Sc3RhGa2 [P4/mmm] | PET-OMat-S (machine-learned potential) (remark: doubtful: it relaxed to a cell whose proportions differ from the given one's by over 8%) | elastic stiffness coefficient c44 65.60 GPa | isotropic Poisson ratio (VRH) 0.329 | polycrystalline longitudinal sound velocity 4.914 km s⁻¹ | S-wave velocity of the polycrystalline material 2.483 km s⁻¹ | θD from elastic constants 314.2 K
LaSc2AlN4 [Pmmm], on the lattice of YSc2AlN4 | DFT (r2SCAN) (remark: without LO-TO splitting) | maximum zone-center phonon frequency (no LO-TO splitting) 694 cm-1
Hf2CuNi [Amm2] | DFT-PBEsol | lowest zone-centre optic mode frequency (negative when imaginary) 97.41 cm-1
ClSeY [F-43m] | DFT-PBEsol | static k value 17.8
Cu2ZnSiS4 [Pmn21], at 5 GPa | DFT (r2SCAN) | static k value 8.5
ordered Sc0.5Ga0.5N [R-3m], -1% [0001] uniaxial strain | hybrid DFT (HSE06) | calculated electronic band gap 2.61 eV
pyrite-type GeN2, at 10 GPa | AM05 | average ε∞ 6.858 | mean long-wavelength refractive index 2.619 | optical birefringence (extraordinary minus ordinary) 0.000
Ca2PdH4 [I4/mmm] | vdW-DF-cx | bulk modulus B0 52 GPa
Be4O3S [Cm] | DFT-PBEsol | mean nearest-neighbour (NN) distance of oxygen for a coordination number of 4 1.723 Å | mean nearest-neighbour (NN) distance of sulfur for a coordination number of 4 1.959 Å
Cs2MgH4 (cesium magnesium hydride) [I4/mmm], +1.6% [100] uniaxial strain | hybrid DFT (HSE06) | lattice parameter c 14.92 Å | density 3.498 g/cm3 | avg. NN distance rNN 2.315 Å | shortest center-to-vertex distance in the Mg coordination polyhedron 1.940 Å | distance from Mg to its farthest first-shell neighbor 2.185 Å | average transverse strain -0.401 %; vs experimental value: unstrained Cs2MgH4 (I4/mmm): a = 4.326, c = 14.76 Å (X-ray and neutron powder diffraction at ambient conditions)
ordered GaP0.25As0.75 [P3m1] | BEEF-vdW | calculated electronic band gap 0.32 eV; vs experimental value: GaP0.25As0.75 (alloy, F-43m): band gap 1.72 eV (film, photoluminescence)
LaRh2In2B (lanthanum rhodium indium boride) [P4/mmm], fixed LaCo2In2B cell | DFT (r2SCAN) | lowest zone-centre optic mode frequency (negative when imaginary) 87.71 cm-1